First-principles data

At the r²SCAN level, ordered Mg0.5Zn0.5Se2C2N2 (space group P-1, triclinic) shows an atomic volume of 20.6 Å3/atom.
According to r²SCAN, NaBaRhH6 (space group F-43m, cubic) has an atomic volume of 13.1 Å3/atom.
According to GGA-PBEsol, BaMgAl2Si (space group I4mm, tetragonal) has an atomic volume of 23.0 Å3/atom.
According to HSE06+D3, AgAuCl4 (space group C2/c) has an atomic volume of 24.1 Å3/atom. In experiments on it, the volume is 24.88 Å³/atom (diffraction).
At the r²SCAN level, SeO2 (selenium dioxide) (space group P2_12_12_1, orthorhombic) shows an atomic volume of 15.4 Å3/atom. In the lab, SeO2 (P42/mbc) shows a volume of 14.65 Å³/atom (173 K, diffraction).
At the HSE level, YPtP (space group P-6m2, hexagonal) shows an atomic volume of 18.8 Å3/atom.
According to rev-vdW-DF2, rucklidgeite (PbBi2Te4) (space group R-3m, rhombohedral) has an atomic volume of 34.5 Å3/atom.
According to r²SCAN, NaYO2 (sodium yttrium oxide) (space group P6_3/mmc, hexagonal) has an atomic volume of 14.0 Å3/atom. Experiment gives NaYO2 (C2/c) a volume of 13.62 Å³/atom (diffraction).
According to r²SCAN, TlLaGeS4 (space group P21) has an atomic volume of 27.0 Å3/atom.
According to r2SCAN+rVV10, KInO2 (space group R-3m) has an atomic volume of 14.3 Å3/atom.
According to r2SCAN+rVV10, Rb2BeTiO4 (space group Cc) has an atomic volume of 14.9 Å3/atom.
At the r2SCAN+rVV10 level, Ga3AsTe2Br2 (space group P3m1, trigonal) shows an atomic volume of 29.5 Å3/atom.
According to r²SCAN, CaRh2P2 (space group I4/mmm) has an atomic volume of 15.6 Å3/atom.
At the GGA-PBEsol level, HfMoTc2 (space group Fm-3m) shows an atomic volume of 15.6 Å3/atom.
At the r²SCAN level, TiPN3 (space group Pmc21) shows an atomic volume of 12.0 Å3/atom.
According to r²SCAN, MoTeO6 (space group P1, triclinic) (no spin) has an atomic volume of 12.1 Å3/atom.
According to r²SCAN, Y2ZrH8 (space group R-3m, rhombohedral) has an atomic volume of 9.5 Å3/atom.
At the r2SCAN+rVV10 level, PbGa2GeS6 (space group P1, triclinic) shows an atomic volume of 23.3 Å3/atom.
According to r2SCAN+rVV10, K3PS4 (space group Pnma) has an atomic volume of 26.3 Å3/atom. In the lab, it shows a volume of 26.93 Å³/atom (diffraction).
According to r²SCAN, Rb2In5As (space group P4/nmm, tetragonal) has an atomic volume of 31.6 Å3/atom.
At the r²SCAN level, Ba2Sr3Ge3 (space group I4cm, tetragonal) shows an atomic volume of 35.1 Å3/atom.
According to r²SCAN, NaMo6Se8 (space group R-3) has an atomic volume of 21.4 Å3/atom. As measured, NaMo6Se8 (R-3) has a volume of 20.66 Å³/atom (300 K, diffraction).
At the r²SCAN level, Ti3OsIr2Ga3 (space group P-62m, hexagonal) shows an atomic volume of 15.0 Å3/atom.
At the r²SCAN level, Nb3Sb (space group Pm-3n, cubic) shows an atomic volume of 18.4 Å3/atom. In the lab, Nb3Sb (Pm-3n) shows a volume of 18.24 Å³/atom (diffraction).